Calculated properties

Within PBEsol, ScGaSb2 (P3m1) is found to have a c$_{44}$ of -2.01 GPa.

Cu3Au-type Pt$_{3}$Zn was studied in PBE, where its c$_{44}$ equals 97.80 GPa, its Poisson's ratio (Voigt–Reuss–Hill average) equals 0.348, its longitudinal wave speed c$_{L}$ in a polycrystal equals 4.185 km s⁻¹, its speed of sound (shear waves, polycrystal) equals 2.021 km s⁻¹ and its Debye temperature from elastic constants equals 272.9 K.

trigonal ordered Ga$_{0.5}$In$_{0.5}$Sb (P3m1, No. 156) was studied in PET-OMat-S (machine-learned potential), where its c$_{44}$ equals 17.79 GPa, its Poisson's ratio (Voigt–Reuss–Hill average) equals 0.272, its empirically predicted hardness H$_{V}$ equals 3.156 GPa, its longitudinal wave speed c$_{L}$ in a polycrystal equals 3.539 km s⁻¹, its speed of sound (shear waves, polycrystal) equals 1.981 km s⁻¹ and its Debye temperature from elastic constants equals 203.9 K.

Within PET-OMat-S (machine-learned potential), trigonal ordered Mg$_{0.5}$Cd$_{0.5}$Se (P3m1, No. 156) (on the lattice of MgZnSe2) is found to have a c$_{44}$ of 10.47 GPa.

Within PBE, Al is found to have a c$_{44}$ of 35.03 GPa. Measurements on it find a C44 of 28.5 GPa (fcc).

trigonal Al$_{5}$GaP$_{6}$ (aluminum gallium phosphide) (P31m, No. 157) was studied in PET-MAD-S 1.6 (machine-learned potential), where its c$_{44}$ equals 39.89 GPa, its Poisson's ratio (Voigt–Reuss–Hill average) equals 0.252, its empirically predicted hardness H$_{V}$ equals 7.299 GPa, its longitudinal wave speed c$_{L}$ in a polycrystal equals 7.448 km s⁻¹, its speed of sound (shear waves, polycrystal) equals 4.287 km s⁻¹ and its Debye temperature from elastic constants equals 517.5 K.

Within MACE-MPA-0 (machine-learned potential), hexagonal CeYIr$_{6}$B$_{4}$ (cerium yttrium iridium boride) (P6/mmm, No. 191) is found to have a c$_{44}$ of 125.1 GPa.

Within PET-OMat-S (machine-learned potential), trigonal Li-Cu compound LiCu$_{2}$ (P$\bar{3}$m1, No. 164) is found to have a c$_{44}$ of 21.22 GPa, a Poisson's ratio (Voigt–Reuss–Hill average) of 0.350, a longitudinal wave speed c$_{L}$ in a polycrystal of 4.486 km s⁻¹, a speed of sound (shear waves, polycrystal) of 2.155 km s⁻¹ and a Debye temperature from elastic constants of 313.4 K.

Within MACE-MPA-0 (machine-learned potential), tetragonal Lu1 O2 S1 Ti1 (P4/mmm, No. 123) is found to have a c$_{44}$ of 11.75 GPa and a Poisson's ratio (Voigt–Reuss–Hill average) of 0.352.

tetragonal Al1 As4 Ga4 Sb1 (I$\bar{4}$m2, No. 119) was studied in GFN1-xTB (tight binding), where its c$_{44}$ equals 33.05 GPa, its Poisson's ratio (Voigt–Reuss–Hill average) equals 0.302, its empirically predicted hardness H$_{V}$ equals 3.955 GPa, its longitudinal wave speed c$_{L}$ in a polycrystal equals 4.334 km s⁻¹, its speed of sound (shear waves, polycrystal) equals 2.306 km s⁻¹ and its Debye temperature from elastic constants equals 264.1 K.

InN (indium nitride) was studied in PET-OMAD-S (machine-learned potential), where its c$_{44}$ equals 43.53 GPa, its Poisson's ratio (Voigt–Reuss–Hill average) equals 0.331, its empirically predicted hardness H$_{V}$ equals 7.419 GPa, its longitudinal wave speed c$_{L}$ in a polycrystal equals 5.319 km s⁻¹, its speed of sound (shear waves, polycrystal) equals 2.671 km s⁻¹ and its Debye temperature from elastic constants equals 357.5 K. Experimentally, it has a nanoindentation hardness of 8.8 GPa (295 K, nanoindentation on the basal faces) and a Debye temperature of 660 K (calorimetric, fit over narrow temperature range, heat capacity Debye fit). Experimentally, InN (P63mc) has a C44 of 55 GPa (film, grazing-incidence inelastic x-ray scattering).

Within LDA, Ir is found to have a c$_{44}$ of 289.7 GPa. Experiment gives Ir (Fm-3m) a C44 of 256 GPa (single crystal, 300 K).

Within PET-OMAD-S+D3(BJ) (machine-learned potential), rhombohedral Sb1 Sc1 Se2 Te1 (R3m, No. 160) is found to have a c$_{44}$ of 46.52 GPa and a Poisson's ratio (Voigt–Reuss–Hill average) of 0.243.

trigonal C1 N1 Nb1 Ta1 (P3m1, No. 156) was studied in PET-OMat-S (machine-learned potential), where its c$_{44}$ equals 119.0 GPa.

wurtzite AlP was studied in GFN1-xTB (tight binding), where its c$_{44}$ equals 30.78 GPa, its Poisson's ratio (Voigt–Reuss–Hill average) equals 0.273, its empirically predicted hardness H$_{V}$ equals 5.596 GPa, its longitudinal wave speed c$_{L}$ in a polycrystal equals 7.278 km s⁻¹, its speed of sound (shear waves, polycrystal) equals 4.070 km s⁻¹ and its Debye temperature from elastic constants equals 485.0 K. When AlP (F-43m) is measured, the Debye temperature is 687 K (300 K). When AlP (zincblende, F-43m) is measured, the Vickers hardness is 9.4 GPa.

hexagonal AuGaO$_{2}$ (gold gallium oxide) (P6$_{3}$/mmc, No. 194) was studied in PET-OMAD-S (machine-learned potential), where its c$_{44}$ equals 34.00 GPa, its Poisson's ratio (Voigt–Reuss–Hill average) equals 0.337, its longitudinal wave speed c$_{L}$ in a polycrystal equals 4.890 km s⁻¹, its speed of sound (shear waves, polycrystal) equals 2.428 km s⁻¹ and its Debye temperature from elastic constants equals 354.8 K.

tetragonal Fe-Mn-Pt compound Fe$_{5}$Mn$_{4}$Pt (P4/mmm, No. 123) was studied in PET-OMat-S (machine-learned potential), where its c$_{44}$ equals 114.2 GPa, its Poisson's ratio (Voigt–Reuss–Hill average) equals 0.344, its longitudinal wave speed c$_{L}$ in a polycrystal equals 5.051 km s⁻¹, its speed of sound (shear waves, polycrystal) equals 2.460 km s⁻¹ and its Debye temperature from elastic constants equals 362.0 K.

trigonal Fe-Co-Pd compound Fe$_{3}$Co$_{10}$Pd (P3m1, No. 156) was studied in EAM (force field), where its c$_{44}$ equals 52.98 GPa.

tetragonal MgGa$_{2}$Se$_{4}$ (magnesium gallium selenide) (I$\bar{4}$2m, No. 121) was studied in PET-OMat-S (machine-learned potential), where its c$_{44}$ equals 20.42 GPa, its highest Γ-point phonon frequency of the simulation cell equals 290.2 cm⁻¹, its Poisson's ratio (Voigt–Reuss–Hill average) equals 0.266, its longitudinal wave speed c$_{L}$ in a polycrystal equals 3.738 km s⁻¹, its speed of sound (shear waves, polycrystal) equals 2.111 km s⁻¹ and its Debye temperature from elastic constants equals 235.6 K.

cubic Ni-Zn-Ti compound Ni$_{2}$ZnTi (Fm$\bar{3}$m, No. 225) was studied in LDA, where its c$_{44}$ equals 106.3 GPa and its Poisson's ratio (Voigt–Reuss–Hill average) equals 0.367.

Within PET-OMAD-S (machine-learned potential), hexagonal NbP (niobium phosphide) (P$\bar{6}$m2, No. 187) is found to have a c$_{44}$ of 170.4 GPa.

tetragonal Ba$_{2}$ZrSnO$_{6}$ (barium zirconium tin oxide) (P4/mmm, No. 123) was studied in MACE-MPA-0 (machine-learned potential), where its c$_{44}$ equals 77.30 GPa.

tetragonal Ni-Cd-Ga compound Ni$_{3}$Cd$_{2}$Ga (P4/mmm, No. 123) was studied in MACE-MPA-0 (machine-learned potential), where its c$_{44}$ equals 70.13 GPa, its Poisson's ratio (Voigt–Reuss–Hill average) equals 0.343, its longitudinal wave speed c$_{L}$ in a polycrystal equals 4.294 km s⁻¹, its speed of sound (shear waves, polycrystal) equals 2.099 km s⁻¹ and its Debye temperature from elastic constants equals 288.7 K.

tetragonal ordered GaP$_{0.8}$Sb$_{0.2}$ (I$\bar{4}$, No. 82) was studied in GFN1-xTB (tight binding), where its c$_{44}$ equals 44.96 GPa, its Poisson's ratio (Voigt–Reuss–Hill average) equals 0.277, its empirically predicted hardness H$_{V}$ equals 5.281 GPa, its longitudinal wave speed c$_{L}$ in a polycrystal equals 5.203 km s⁻¹, its speed of sound (shear waves, polycrystal) equals 2.889 km s⁻¹ and its Debye temperature from elastic constants equals 334.2 K.

Within MACE-MPA-0 (machine-learned potential), tetragonal Fe-Co-Pt-Ni compound FeCo$_{2}$Pt$_{3}$Ni$_{2}$ (P4mm, No. 99) is found to have a c$_{44}$ of 118.6 GPa.

Within MACE-MPA-0 (machine-learned potential), rhombohedral Ti$_{4}$VN$_{5}$ (titanium vanadium nitride) (R$\bar{3}$m, No. 166) is found to have a c$_{44}$ of 175.6 GPa, a Poisson's ratio (Voigt–Reuss–Hill average) of 0.251, a longitudinal wave speed c$_{L}$ in a polycrystal of 8.810 km s⁻¹, a speed of sound (shear waves, polycrystal) of 5.078 km s⁻¹ and a Debye temperature from elastic constants of 797.0 K.

Within Stillinger-Weber (force field), Hg4SSe2Te (P3m1) is found to have a c$_{44}$ of 16.55 GPa, a Poisson's ratio (Voigt–Reuss–Hill average) of 0.348, a longitudinal wave speed c$_{L}$ in a polycrystal of 3.014 km s⁻¹, a speed of sound (shear waves, polycrystal) of 1.457 km s⁻¹ and a Debye temperature from elastic constants of 159.4 K.

trigonal In$_{2}$GaScSb$_{4}$ (indium gallium scandium antimonide) (P3m1, No. 156) was studied in MACE-MPA-0+D3(BJ) (machine-learned potential), where its c$_{44}$ equals 5.42 GPa.

wurtzite InSb was studied in LDA (remark: doubtful), where its c$_{44}$ equals 17.18 GPa, its Poisson's ratio (Voigt–Reuss–Hill average) equals 0.308, its empirically predicted hardness H$_{V}$ equals 3.119 GPa, its longitudinal wave speed c$_{L}$ in a polycrystal equals 3.561 km s⁻¹, its speed of sound (shear waves, polycrystal) equals 1.875 km s⁻¹ and its Debye temperature from elastic constants equals 193.7 K. Experiment gives InSb (F-43m) a Poisson's ratio of 0.298 (isotropic average of measured elastic constants), a Knoop hardness of 2.2 GPa, a longitudinal speed of sound of 3.66 km/s (298 K), a transverse speed of sound of 1.91 km/s (293 K) and a Debye temperature of 207 K.

Within SevenNet-0 (machine-learned potential), trigonal Ni-Cu-Mg compound NiCuMg (P3m1, No. 156) is found to have a c$_{44}$ of 46.46 GPa, a Poisson's ratio (Voigt–Reuss–Hill average) of 0.353, a longitudinal wave speed c$_{L}$ in a polycrystal of 5.057 km s⁻¹, a speed of sound (shear waves, polycrystal) of 2.410 km s⁻¹ and a Debye temperature from elastic constants of 337.3 K.

Within MACE-MPA-0 (machine-learned potential), trigonal S2 Se3 Te1 Zn6 (P3m1, No. 156) is found to have a c$_{44}$ of 20.40 GPa, a Poisson's ratio (Voigt–Reuss–Hill average) of 0.311, a longitudinal wave speed c$_{L}$ in a polycrystal of 4.268 km s⁻¹, a speed of sound (shear waves, polycrystal) of 2.237 km s⁻¹ and a Debye temperature from elastic constants of 260.2 K.

rock-salt NbN (on the lattice of ZrN) was studied in PBEsol, where its c$_{44}$ equals 73.77 GPa, its Poisson's ratio (Voigt–Reuss–Hill average) equals 0.279, its longitudinal wave speed c$_{L}$ in a polycrystal equals 6.592 km s⁻¹, its speed of sound (shear waves, polycrystal) equals 3.651 km s⁻¹ and its Debye temperature from elastic constants equals 532.9 K. In experiments on unstrained NbN (Fm-3m), the C44 is 117 GPa (295 K, neutron scattering), the Poisson's ratio is 0.26 (sound velocity) and the Debye temperature is 363 K (calorimetric, heat capacity). In experiments on unstrained NbN (hexagonal epsilon-NbN, P63/mmc), the longitudinal speed of sound is 8.77 km/s (ceramic, 300 K, ultrasonic interferometry) and the transverse speed of sound is 4.91 km/s (ceramic, 300 K, ultrasonic interferometry).